Compound; Symmetry; Case; Method; Remark; Result; measured
rhombohedral LiSnBr3; R3c; -; r2SCAN meta-GGA; -; calculated E_gap 3.40 eV; -
BaMg5Au2; Immm; (103) surface; r2SCAN meta-GGA; -; electron work function 3.25 eV; -
SrIn2P2; P63/mmc; -; r2SCAN meta-GGA; -; "EPC constant λ at a p-type doping level of 0.1 holes/atom (r2SCAN) 0.50; logarithmic average frequency of the Eliashberg function α²F(ω) from r2SCAN with 0.1 doped holes per atom 15.5 meV; anisotropic T_c at a doping of 0.1 holes per atom (r2SCAN) 2.2 K; r2SCAN superconducting transition temperature at a doping of 0.1 holes per atom 2.0 K"; -
rhombohedral Sr3LaNb3O12; R3; -; r2SCAN meta-GGA; -; "shear modulus μ 63 GPa; elastic modulus 162 GPa"; -
Ba2ZnAs2; Ibam; -; HSE06 hybrid DFT; -; calculated minimum direct band gap 1.33 eV; -
rhombohedral LuCuO2; R-3m; -; r2SCANh; without LO-TO splitting; ω_max(Γ) 697 cm⁻¹; -
tetragonal Dy3MgMn4Si4; P4mm; -; r2SCAN meta-GGA; -; ΔH_f -0.56 eV per atom; -
monoclinic In2F3; P2_1/c; -; r2SCAN+rVV10; -; bulk modulus B_0 13 GPa; -
SiTeSe; P21/c; -; r2SCAN+D4; -; vdW-corrected r2SCAN phonon thermal conductivity κ_ph in the direction of best heat conduction at 300 K 2.2 W/(m K); -
tetragonal MgGaAlSe4; I-4; temperature: 300; Boltzmann equation in PET-MAD, on a structure that the potential relaxed and DFT didn't; -; "relative coherence contribution to the lattice thermal conductivity at 300 K (BTE, machine-learned potential) 1.00 %; 4-phonon scattering normalised by total scattering for heat-transporting modes at 300 K (phonon Boltzmann equation, MLFF) 7.0 %; Λ_50 at 300 K (phonon BTE, MLIP) 90.6 nm; lattice thermal conductivity along the a axis at 300 K from the Boltzmann transport equation with a machine learning interatomic potential 7.57 W/(m K); lattice thermal conductivity κ_b at 300 K from BTE calculations with an ML potential 7.57 W/(m K); lattice thermal conductivity along [001] at 300 K obtained by solving the BTE with MLIP force constants 10.17 W/(m K)"; -
cubic copper vanadium telluride; P-43m; -; HSE06 hybrid DFT; -; calculated E_gap 1.25 eV; -
orthorhombic strontium lanthanum aluminate; P2_12_12_1; -; HSE06 hybrid DFT; -; calculated E_gap 5.92 eV; -
FeSi-type TcSi(210); -; -; r2SCAN meta-GGA; -; surface energy per unit area 2.62 J/m2; -
rhombohedral ScAlCO; R-3m; -; DD-r2SCANH; -; DD-r2SCANH minimum direct gap minus fundamental gap 1.05 eV; -
orthorhombic La3RuAg; Pnma; -; r2SCAN+rVV10; -; "theoretical density 7.25 g/cm^3; energy relative to competing phases -8 meV per atom; cohesive energy 4.79 eV per atom; N(E_F) 0.89 per eV per atom"; -
rhombohedral La2TeI2; R-3m; -; rev-vdW-DF2; -; magnetic moment per atom 0.00 μ_B/atom; -
Li2MnTi3O8; P31c; -; r2SCAN+U; -; cell volume per atom 10.7 Å³/atom; -
Sr4MgIn3; Im-3m; -; r2SCAN meta-GGA; -; magnetic moment per atom 0.00 μ_B/atom; -
orthorhombic BaPd2In; Pmmn; -; r2SCAN meta-GGA; -; "line resistivity at 8 nm linewidth and 300 K (square cross-section, r2SCAN with any spin-orbit coupling correction) 20.2 uOhm cm; electron Drude lifetime τ_D at T = 300 K from r2SCAN, with spin–orbit correction if any 19.3 fs; Ziman resistivity ρ_e-ph at T = 77 K (r²SCAN plus SOC correction, if any) 2.94 uOhm cm; Drude plasma frequency calculated with r2SCAN 4.28 eV; temperature coefficient of the phonon-limited resistivity at 300 K (r2SCAN, with any spin-orbit correction) 0.343 % per K; r2SCAN electrical resistivity anisotropy ratio (max/min, including any SOC correction) 6.78"; -
orthorhombic Mg2CdSe3; Cmc2_1; -; r2SCAN meta-GGA; -; "theoretical density 4.08 g/cm^3; energy relative to competing phases 1 meV per atom; cohesive energy 3.25 eV per atom"; -
monoclinic Cu2ZnGeTe2S2; C2; -; r2SCAN meta-GGA; -; bulk modulus B_0 66 GPa; -
L12 TiPd3(221); -; -; r2SCAN meta-GGA; -; electron work function 4.47 eV; -
tetragonal Ga2SiTe; I-42d; temperature: 300; Boltzmann equation in the hybrid HSE06; -; "average κ_L at 300 K (HSE06, BTE) 11.18 W/(m K); min. principal κ_L (300 K, BTE, HSE06) 10.17 W/(m K); max-to-min anisotropy ratio of the phonon thermal conductivity at 300 K from HSE06 BTE calculations 1.15; average fractional linewidth Γ/ω at T = 300 K from the HSE06 phonon BTE 0.61 %; coherence fraction κ_C/κ_L at 300 K (HSE06, BTE) 1.03 %"; -
tetragonal Ca3Pb2Ga2SiO12(211); I4_1/acd; -; r2SCAN meta-GGA; may be polar; surface energy per unit area 1.52 J/m2; -
orthorhombic Au2(SeO3)2(SeO4); Cmc2_1; -; r2SCAN meta-GGA; -; calculated Kane energy parameter of the lowest vertical band-to-band transition 0.00 eV; -
triclinic RbCu5V3O13; P-1; temperature: 300; Boltzmann equation in r2SCAN+U; without scattering by spins; "r2SCAN+U direction-averaged lattice thermal conductivity κ_L at 300 K 1.78 W/(m K); r2SCAN+U BTE phonon thermal conductivity κ_ph in the direction of poorest heat conduction at 300 K 1.26 W/(m K); κ_L,max/κ_L,min at 300 K from the r²SCAN+U phonon BTE 1.70"; -
monoclinic Mn13Ge2; C2/m; -; r2SCAN meta-GGA; -; "theoretical density 6.47 g/cm^3; energy relative to competing phases 44 meV per atom; cohesive energy 3.36 eV per atom; N(E_F) 0.61 per eV per atom"; -
monoclinic Bi2ScSe4Cl; C2/m; -; HSE06 hybrid DFT; -; calculated E_gap 1.80 eV; -
hexagonal AuGaSn; P-6m2; -; Meep, on r2SCAN; -; "wire-grid polarisation extinction ratio for 193 nm light 6.9 dB; 193 nm transmittance as a wire-grid polarizer 24 %"; -
tetragonal AgCuHgGeTe4; I-4; -; Boltzmann equation in r2SCAN; -; "off-diagonal share of the lattice thermal conductivity at 300 K from r2SCAN Boltzmann transport 5.00 %; mean relative phonon linewidth at 300 K (r2SCAN) 4.2 %"; -
orthorhombic Ag2GeS3; Cmc2_1; -; r2SCAN meta-GGA; -; "theoretical density 4.76 g/cm^3; energy relative to competing phases 5 meV per atom; cohesive energy 3.36 eV per atom"; density = 4.82 g/cm³ (orthorhombic, experimental)
cubic Ba2YbTaO6; Fm-3m; -; r2SCAN meta-GGA; -; cell volume per atom 14.8 Å³/atom; volume = 14.77 Å³/atom (diffraction)